At the PBEsol level, hexagonal NiCN2 (nickel carbodiimide) in No. 194 (remark: not the ground state; doubtful) shows a volume of 9.0 Å^3/atom. In experiments on NiCN2 (P63/mmc), the volume is 9.98 Å³/atom (293 K, diffraction).

According to r2SCAN, cubic CoNaCs2C6N6 in No. 225 ((001) plane strained biaxially by +3.6%) has a volume of 21.3 Å^3/atom.